Computed values

We ran PBE+D3(BJ) on SnMoS2Se2 (space group P3m1) and found that its average volume per atom is 20.8 Å3/atom.
We ran SevenNet-0 (machine-learned potential) on MnS (space group No. 36) (+0.5% uniaxial strain parallel to [001]) (remark: doubtful) and found that its average volume per atom is 22.6 Å3/atom. Experiment gives unstrained MnS (F-43m) a volume of 21.95 Å³/atom (diffraction).